rhombohedral In2SeS (R3m), -0.75% (0001) biaxial strain by PET-OMAD-S+D3(BJ) (machine-learned potential) => atomic volume 25.7 A^3/atom
fcc Ba by LAK => atomic volume 69.5 A^3/atom; vs expt.: Ba (Im-3m): volume 62.50 Å³/atom (5 K, diffraction)
LiMnO2 (C2/m), at 10 GPa by MACE-MPA-0 (machine-learned potential) => atomic volume 9.1 A^3/atom; vs expt.: LiMnO2 (Pmmn) at ambient pressure: volume 9.23 Å³/atom (diffraction)
orthorhombic SnGe3O8 (Cmmm), uniaxial strain ε = -2.4% along [010] by PET-OMat-S (machine-learned potential) => atomic volume 10.3 A^3/atom
wurtzite MgTe (P63mc) by DFT-PBEsol => atomic volume 34.0 A^3/atom; vs expt.: volume 32.42 Å³/atom (diffraction)
cubic TiTe2 (Fd-3m) by PET-OMAD-S (machine-learned potential) => atomic volume 25.9 A^3/atom; vs expt.: TiTe2 (P-3m1): volume 26.76 Å³/atom (diffraction)
SrMoO3 (Pm-3m), at 20 GPa by PBE+SOC => atomic volume 11.7 A^3/atom
orthorhombic HfTi3O8 (C222), uniaxial strain ε = +1.2% along [010] by GFN1-xTB (tight binding) => atomic volume 10.8 A^3/atom
Si3NbC4 (Cmmm) by PET-OMat-S (machine-learned potential) => atomic volume 9.4 A^3/atom
trigonal Ga3PAsSb (P3m1), -1.5% (0001) biaxial strain by PET-OMat-S (machine-learned potential) => atomic volume 24.2 A^3/atom
Sc2V2NiAg (P4/mmm) by DFT-PBEsol => atomic volume 15.9 A^3/atom
orthorhombic BaCaZr2O6 (Cmmm) by DFT-PBE => atomic volume 14.4 A^3/atom
cubic Ti2C by SevenNet-0 (machine-learned potential) => atomic volume 13.4 A^3/atom
wurtzite AlN, +1.2% (0001) biaxial strain by DFT-PBEsol => atomic volume 10.6 A^3/atom; vs expt.: unstrained AlN (P63mc): volume 10.43 Å³/atom (diffraction)
rhombohedral AgBiO2 (R-3m) by MACE-MPA-0 (machine-learned potential) => atomic volume 15.9 A^3/atom
cubic Eu3Ru6Al2 (Im-3m) by PBE+U => atomic volume 18.5 A^3/atom
monoclinic CuInCl4 (P2/m), pressure: 4 GPa by DFT (LDA) => atomic volume 19.1 A^3/atom
tetragonal HfWCN (P4/mmm) by DFT-PBEsol => atomic volume 10.8 A^3/atom
W2S3Se (Pmn21) by PBE+D3(BJ) => atomic volume 18.0 A^3/atom
RuCoSi4 (P4/mmm) by DFT-PBEsol => atomic volume 13.6 A^3/atom
In2AlSb3 (I-4m2) by PET-OMat-S (machine-learned potential) => atomic volume 34.3 A^3/atom
hexagonal FeSe by PBE+D2 => atomic volume 15.3 A^3/atom; vs expt.: volume 17.06 Å³/atom (diffraction)
orthorhombic Ga3PBi2 (Imm2) by SevenNet-l3i5 (machine-learned potential) => atomic volume 28.5 A^3/atom
monoclinic Ti4TaW3C4 (Cm), +1% (001) biaxial strain by PET-MAD-S 1.6 (machine-learned potential) => atomic volume 12.9 A^3/atom